Simulation summary

[r2SCAN meta-GGA] B2PN [P-4m2], -2.4% biaxial strain in the (001) plane (remark: without LO-TO splitting): highest phonon wavenumber at q = 0 (without LO–TO splitting) = 951 cm⁻¹
[DFT (PBE)] orthorhombic WSnS2Te2 [Imm2], +1% biaxial strain in (100), no Poisson relaxation: electronic density of states near the Fermi level (within about 0.4 eV) = 0.438 states/eV per atom
[PBE+D4] cubic C (carbon) [Fd-3m], under biaxial strain of -1% in the (001) plane (remark: without LO-TO splitting): highest phonon wavenumber at q = 0 (without LO–TO splitting) = 1331 cm⁻¹ [measured: unstrained C (diamond, Fd-3m): highest zone-centre phonon 1332 cm⁻¹ (single crystal, Raman)]
[DFT (PBE)] trigonal LaYO3 (lanthanum yttrium oxide) [P3m1]: ΔEf = -3.43 eV/atom
[DFT (PBE)] ilmenite-type LiTaO3 [R-3]: cell volume per atom = 11.5 Å³ per atom [measured: LiTaO3 (R3c): volume 10.57 Å³/atom (293 K, diffraction)]
[HSE06@PBE] orthorhombic W2MoO9 [Cmmm], +1% uniaxial deformation along [010]: calculated minimum direct band gap = 2.583 eV
[DFT (PBE)] monoclinic SnSi5 [C2/m]: calculated band-gap energy = 0.18 eV
[rSCAN] tetragonal Ag6ZnIn [P4/mmm] (remark: doubtful: it includes the strain energy of another functional's geometry): ΔEf = -0.02 eV/atom
[SevenNet-l3i5 (machine-learned potential)] tetragonal ordered Ba0.5Ca0.5MnBi2 [P4mm], under biaxial strain of +1% in the (100) plane (remark: not the ground state): cell volume per atom = 30.4 Å³ per atom
[DFT (PBEsol)] GaTe, sheet, -2.4% biaxial strain in its plane: lowest zone-centre optic mode frequency (negative when imaginary) = 44.75 cm⁻¹
[GFN1-xTB (tight binding)] W2Nb2Se7Te [P3m1] (remark: without LO-TO splitting): highest phonon wavenumber at q = 0 (without LO–TO splitting) = 297 cm⁻¹
[HSE06@PBE] orthorhombic ZrSiO4 (zirconium silicate) [P2_12_12], keeping the GeSiO4 lattice: calculated minimum direct band gap = 5.399 eV